DFT results

Compound	Space group	System	Method	Remark	Ionization potential [eV]	expt.
HgZnSe2	-	(100) slab, t_film ≈ 11 Å, surface ∥ parent {10-10}_hex	HSE06	-	6.04	-
ThNiPb	F-43m	(110) surface, 9.3 Å film	TM	-	3.49	-
(110)-oriented monoclinic AuBiO2 surface	P21/m	9.2 Å thick	HISS	-	6.72	-
(010)-oriented monoclinic Ga2AlNAs2 surface	Cm	3.7 Å thick	PBEsol	-	5.59	-
(11-20)-oriented rhombohedral Cs4HgP2 surface	R-3m	9.2 Å thick	HSE06	-	2.59	-
(11-20)-oriented rhombohedral In2Al3P3Sb2 surface	R3m	4.2 Å thick	HSE06	-	5.82	-
CoSnF6	R-3	(10-10) surface, 7.6 Å film	HSE12	-	8.79	-
Cu2ZrS3	C2/m	(001) surface, 19.2 Å film	HSE06	-	5.31	-
AgGaSTe	Cc	(010) surface, 4.2 Å film	r2SCAN	-	5.92	-
monoclinic SnGeSTe	Pm	two-dimensional crystal, 1L	HSE06	doubtful	4.87	-
(010)-oriented orthorhombic Al2AsSb surface	Pmc21	7.2 Å thick	LDA	-	4.96	-
Cu2TeCl6	-	two-dimensional crystal	r2SCAN	-	6.05	-
α-PbO2-type SnO2	Pbcn	(110) surface, 7.3 Å film	HSE06	-	8.44	SnO2 (rutile, P42/mnm): ionisation energy = 8.5 eV
tin sesquioxide (Sn2O3)	-	Bi on the Sn site (6-fold site) in a sheet, 1 in every 12 substituted	rev-vdW-DF2	doubtful	5.64	-
monoclinic In5Ga3Te4Se4	Cm	two-dimensional crystal, 1L	HSE06+D3(BJ)	doubtful	5.57	-
In8Te2Se3S3	-	neutral Se-on-In antisite (site 7 of 8) in a sheet, 32-atom cell	vdW-DF2	doubtful: the cell, or its vacuum, may be too small for this result	5.13	-
orthorhombic cadmium telluride (CdTe)	Pnma	(001) face, 11.5 Å thick	HSE06	-	5.84	CdTe (F-43m): ionisation energy = 5.7 eV
(100)-oriented orthorhombic GeSi5 surface	Pmn21	7.7 Å thick hydrogen-passivated film	PBEsol	-	4.66	-
(010)-oriented orthorhombic Hg2SeTe surface	Pmn21	9.0 Å thick	r2SCAN	-	5.24	-
cubic calcium nitride fluoride (Ca2NF)	Fd-3m	(001) face, 7.4 Å thick	PBEsol+D3(BJ)	-	2.32	-
(100)-oriented orthorhombic Na4LiI5 surface	Immm	4.4 Å thick	r2SCAN	-	6.14	-
3R-Lu2CCl2	-	two-dimensional crystal, 2 monolayers	TM	-	5.68	-
Sn2SSe3	Cm	sheet, 1 layer	LAK	doubtful	6.40	-
SrTiNiAs2	I-4m2	(100) surface, 3.9 Å film	PBEsol	-	3.86	-
InClBr2	C2	sheet, 3 layers	HLE17	-	9.13	-
SiSbTe3	R-3	sheet, 4 layers	optPBE-vdW	-	5.00	-
CdHgS2	R-3m	(10-10) surface, 7.1 Å film	HSEsol	-	5.66	-
(11-20)-oriented trigonal CaCu2S2 surface	P-3m1	15.4 Å thick	HSE06	-	4.64	-
(100)-oriented tetragonal AlB2P2As surface	I-4m2	3.4 Å thick	HSE06	-	5.50	-
SnPtO4	-	neutral O vacancy (next to 1 Pt and 2 Sn) in a sheet, 36-atom cell	r2SCAN	doubtful	7.32	-
triclinic ZrS2I2	P-1	two-dimensional crystal, 2 monolayers	LDA	-	6.10	-
La3CuO6	-	(110) slab, about 10 Å thick, orientation given in the ordered crystal's axes, with sulfur in place of the outermost oxygen	LDA	-	5.80	-